Simulation summary

Calculations on In2AlGaN3As in Cm with OFR2 (remark: doubtful: it includes the strain energy of another functional's geometry) yield a formation energy per atom of -0.32 eV/atom.
Calculations on ferroelectric LiTaO3 in R3c ([0001] axis strained uniaxially by -3%) with DFT (PBEsol) (remark: without LO-TO splitting) yield a highest Γ-point phonon frequency of 915 cm⁻¹.
With DFT (PBEsol), we obtain for RbNaMgO2 in C2/c (-1.5% biaxial strain in the (001) plane) (remark: without LO-TO splitting) a highest Γ-point phonon frequency of 573 cm⁻¹.
Calculations on Zr2VW in R-3m with HISS yield a DOS near E_F (about ±0.4 eV) of 0.645 states/eV per atom, a spin polarisation of the electronic states near the Fermi level of -41.08 % and a largest local magnetic moment (spin contribution) of 2.754 Bohr magnetons.
With rVV10, we obtain for Zr3Te3SSe2 in Cm a formation energy per atom of -1.13 eV/atom.
With DFT (PBEsol), we obtain for SrLa2Hg3 in P4/mmm (shear strain of +3% between the [100] and [001] directions) a DOS near E_F (about ±0.2 eV) of 0.999 states/eV per atom, a strain-induced change in total energy of 2.042 meV per atom and a τ of 0.747 GPa.
With DFT (PBEsol), we obtain for LuCoC2 in Amm2 (shear strain of +0.75% between the [001] and [010] directions) (remark: doubtful) a Fermi-surface average of v_F of 2.511 10⁵ m/s.
With WC, we obtain for Sc4CSe3 in Cmmm a DOS near E_F (about ±0.2 eV) of 0.367 states/eV per atom.
With PET-MAD-S 1.6 (machine-learned potential), we obtain for chalcopyrite ZnSiN2 ((110) in-plane biaxial strain of +2%) a lowest zone-center optical phonon frequency (negative if imaginary) of 178.6 cm⁻¹.
Calculations on AuCu3 in P6_3/mmc with LAK yield a cell volume per atom of 13.9 Å³ per atom. Experimentally, AuCu3 (Pm-3m) has a volume of 13.08 Å³/atom (diffraction).
Calculations on Cs2Cd2SSe2 in C2/m with hybrid DFT (HSE06) yield a calculated minimum direct band gap of 2.313 eV.
With PET-MAD-S 1.6 (machine-learned potential), we obtain for Mg5ZnTe6 in P-31m ([0001] axis strained uniaxially by -1%) a lowest zone-center optical phonon frequency (negative if imaginary) of 52.80 cm⁻¹.
With DFT (r2SCAN), we obtain for CaHgF4 in P4/mmm a maximum zone-centre vibrational frequency of the computational cell of 390.5 cm⁻¹ and a ΔH_mix relative to CaF2 (Fm-3m) and HgF2 (Fm-3m) of 1.341 meV per atom.
Calculations on CaInAl in P-62m with DFT (r2SCAN) yield a density ρ of 4.045 g/cm3, an avg. NN distance r_NN of 2.979 angstrom, a lattice parameter a of 7.686 angstrom, a c lattice constant of 4.378 angstrom and an average nearest-neighbor distance at the 12-coordinate In site of 3.281 angstrom.
With N12, we obtain for Pb2HgZnTe4 in Pmm2 a formation energy per atom of -0.15 eV/atom.
With DFT (PBEsol), we obtain for NiAu2 in I4/mmm (remark: without LO-TO splitting) a highest Γ-point phonon frequency of 219 cm⁻¹.